First-principles data

crystal	space group	case	functional	remark	result	experiment
RbAgGaF5	Pmmm	on the lattice of RbKGaF5	r2SCAN	without LO-TO splitting	top zone-centre optical mode 516 1/cm	-
trigonal Cd1 Pt2	P-3m1, No. 164	on the lattice of Pt2Ag	r2SCAN	-	room-temperature resistivity 5 micro-ohm cm	-
rhombohedral In1 O12 Sc6 Y1	R-3, No. 148	on the lattice of Sc6YGaO12	HSE06	-	calculated minimum direct band gap 6.272 eV	-
monoclinic Br1 Cl1 H2 K4	P2/m, No. 10	-1.5% biaxial strain in the (001) plane	PBEsol+D3	-	E_strain 0.973 meV/atom; average in-plane normal stress (+ tensile, − compressive) -0.385 GPa	-
trigonal S2 Se2 Sn3 Te2	P3m1, No. 156	-	HISS	-	calculated band gap 0.0 eV	-
TlGa3Al2N6	P3m1	-	HSE06	-	calculated minimum direct band gap 1.147 eV; directional harmonic mean hole mass ⟨1/mh*⟩⁻¹ 0.747 m_0	-
rhombohedral In1 N1 Ti2	R3m, No. 160	-	r2SCAN	-	room-temperature resistivity 34 micro-ohm cm	-
SnHgS2	R3m	-	optB88-vdW	-	directional harmonic mean hole mass ⟨1/mh*⟩⁻¹ 0.833 m_0	-
Se	C2/m	-	r2SCAN+D3(BJ)	-	average volume per atom 29 Å³/atom	Se (P21/c): volume 30.28 Å³/atom (diffraction)
hexagonal Ag1 Ga1 Y1	P-6m2, No. 187	-	PBEsol	-	formation energy per atom -0.6 eV/atom	-
monoclinic Ba2 Pb1 S1 Se3 Sn1	Pm, No. 6	-	optB88-vdW	-	bulk modulus 39 GPa	-
SrGeS2	R-3m	-	PBEsol	-	calculated minimum direct band gap 1.565 eV	-
monoclinic K6 O1 Zn3	C2/m, No. 12	-	HSE06	-	wavenumber of the lowest-lying optical phonon at the Brillouin zone centre (negative if imaginary) 21.82 1/cm	-
orthorhombic P5 Ta3	Cmcm, No. 63	-1.5% biaxial strain in the (010) plane	PET-MAD-S 1.6 (machine-learned potential)	-	average volume per atom 18 Å³/atom	-
FeSi-type PtAl	-	-0.8% biaxial strain in the (111) plane	HSE06	-	average volume per atom 14 Å³/atom	-
rhombohedral Br6 Sr1 Th1	R-3, No. 148	+1% biaxial strain in the (0001) plane	PET-OMat-S+D3(BJ) (machine-learned potential)	-	E_strain 0.568 meV/atom; average in-plane normal stress (+ tensile, − compressive) 0.234 GPa	-
SrAgLaIn	P4mm	on the lattice of SrMgLaIn	optB88-vdW	doubtful	average band velocity magnitude at EF 2.794 10⁵ m/s	-
BaRh2Sb2	I4/mmm	-	PBEsol	without LO-TO splitting	top zone-centre optical mode 222 1/cm	-
monoclinic Ge2 Si2 Ta1 Ti1	C2/m, No. 12	-	PBEsol	-	average volume per atom 15 Å³/atom	-
tetragonal Fe1 Rh2 Ti3	P4/mmm, No. 123	on the lattice of Zr3FeRh2	vdW-DF2	doubtful	DOS within ~0.2 eV of EF 1.119 states/eV per atom; spin polarization around the Fermi energy 10.72 %; maximum local spin moment 1.697 Bohr magnetons	-
rocksalt aluminum nitride	-	+0.8% uniaxial strain along [111]	MEAM (force field)	-	average volume per atom 9 Å³/atom	unstrained AlN (P63mc): volume 10.43 Å³/atom (diffraction)
gamma-GeSi2N4	-	at 2.5 GPa	PBEsol+D3(BJ)	-	average volume per atom 9 Å³/atom	-
Al4Se4BrClI2	P1	on the lattice of Al4Te4BrClI2	MACE-MPA-0+D3(BJ) (machine-learned potential)	-	wavenumber of the lowest-lying optical phonon at the Brillouin zone centre (negative if imaginary) 24.50 1/cm	-
cubic Ru1 V2 W1	Fm-3m, No. 225	at 3 GPa	LDA	-	wavenumber of the lowest-lying optical phonon at the Brillouin zone centre (negative if imaginary) 210.4 1/cm	-